Calculated properties

Formula, Symmetry, Case, Functional, Remark, Result, measured
wurtzite silicon carbide, -, initial structure: wurtzite, DFT (PBEsol), -, static dielectric constant 10.7, "SiC (6H, P63mc): static permittivity 10 (300 K)"
GaBPAs, "Pmm2, No. 25", -, WC, -, theoretical smallest direct gap 0.350 eV, -
Pb2CdSnTe4, "R3m, No. 160", -, MACE-MPA-0 (machine-learned potential), -, volume 33.0 Å³ per atom, -
Pd2Pt6In, "Imm2, No. 44", ε_biax = +1.5% in the (100) plane, DFT (PBEsol), -, volume 15.4 Å³ per atom, -
LaAu3As2, "C2/m, No. 12", -, r2SCAN meta-GGA, doubtful: it includes the strain energy of another functional's geometry, formation energy -0.56 eV per atom, -
CoPtNi2Si5, Imm2, "+4.5% biaxial strain in the (001) plane, other dimensions held", TM, -, theoretical band gap 0.00 eV, -
SmAuGe, "Cmc21, No. 36", -, DFT (PBEsol), -, formation energy -0.79 eV per atom, -
C5H14ClN3, "P21/c, No. 14", P = 6 GPa, rVV10, -, theoretical band gap 4.14 eV, -
defect chalcopyrite HgGa2Se4, I-4, +1% uniaxial strain along [001], GLLB-SC, -, hole mass (harmonic mean over directions) 0.300 m_e, -
Ta7Cr, "Pmmm, No. 47", -, DFT (PBEsol), -, density of states within about 0.2 eV of the Fermi level 1.104 states/eV per atom, -
TaPdAg, I4mm, -, r2SCAN meta-GGA, -, density 13.32 g/cm³; mean distance to the nearest neighbour 2.767 Å; lattice constant a 3.375 Å; lattice constant c 8.648 Å; mean distance from the Ta site to its 10 nearest neighbours 2.810 Å, -
alpha-cristobalite germanium dioxide, -, under uniaxial strain of -1.6% in the [110] direction, evGW0@r2SCAN, -, theoretical smallest direct gap 6.711 eV, "unstrained GeO2 (rutile, P42/mnm): band gap 4.68 eV"
Pt2RuNiSi4, Pm, -, DFT (PBEsol), -, theoretical band gap 0.00 eV, -
alpha-oxygen (O), -, P = 3 GPa, rVV10, -, largest spin moment on one atom 0.646 μB, -
V3B4, "Immm, No. 71", under uniaxial strain of -1.5% in the [001] direction, MACE-MPA-0 (machine-learned potential), -, volume 8.5 Å³ per atom, unstrained V3B4 (Immm): volume 8.52 Å³/atom (diffraction)
ScPt6Ag, "P4/mmm, No. 123", ε_biax = -0.8% in the (001) plane, MACE-MPA-0 (machine-learned potential), -, volume 16.0 Å³ per atom, -